{"compound": "NaIn2GaSe3", "space_group": "Pnnm, no. 58", "method": "HSE06+D3", "calculated band gap [eV]": 1.37}
{"compound": "NaCaMgSbTe", "space_group": "P3m1", "method": "DFT-r2SCAN", "calculated band gap [eV]": 2.00}
{"compound": "Nb2V", "space_group": "P-3m1", "method": "r2SCAN+D4", "calculated band gap [eV]": 0.00}
{"compound": "Mg4As2O", "space_group": "Fd-3m", "method": "DFT-HSE06", "calculated band gap [eV]": 0.00}
{"compound": "Li3Y3W2O12", "space_group": "Ia-3d", "method": "DFT-HSE06", "calculated band gap [eV]": 4.96}
{"compound": "Sr2MgAs2", "space_group": "Cmc21", "method": "HSEsol", "calculated band gap [eV]": 1.78}
{"compound": "Cu2SiTe3", "space_group": "Pnnm", "method": "DFT-HSE06", "calculated band gap [eV]": 1.05}
{"compound": "TiMo3N4", "space_group": "P6_3mc, no. 186", "method": "DFT-HSE06", "calculated band gap [eV]": 0.00}
{"compound": "Rb4Bi4O11F", "space_group": "I4/mmm, no. 139", "method": "r2SCAN+rVV10", "calculated band gap [eV]": 0.00}
{"compound": "Tl2AgAl3Si3O12", "space_group": "Cc", "method": "DD-RSH-CAM with spin-orbit coupling", "calculated band gap [eV]": 6.69}
{"compound": "ZnSnP2", "space_group": "Pna2_1, no. 33", "method": "DFT-HSE06", "calculated band gap [eV]": 1.72, "measured": "ZnSnP2 (I-42d): band gap = 1.45 eV (298 K)"}
{"compound": "InSn3As", "space_group": "Pmn2_1, no. 31", "method": "r2SCAN+rVV10", "calculated band gap [eV]": 0.00}
{"compound": "Na2GeSi3P6", "space_group": "C2, no. 5", "method": "DFT-HSE06", "calculated band gap [eV]": 1.44}
{"compound": "In5GaPb4", "space_group": "P4/m, no. 83", "method": "DFT-r2SCAN", "calculated band gap [eV]": 0.00}
{"compound": "KSbP2S6", "space_group": "P21", "method": "r2SCAN+rVV10", "calculated band gap [eV]": 2.48, "measured": "band gap = 2.9 eV (powder, 295 K, UV-vis diffuse reflectance)"}
{"compound": "LaSn3", "space_group": "Cmcm", "method": "DFT (LDA)", "calculated band gap [eV]": 0.00, "measured": "LaSn3 (Pm-3m): band gap = 0 eV (a metal, no gap)"}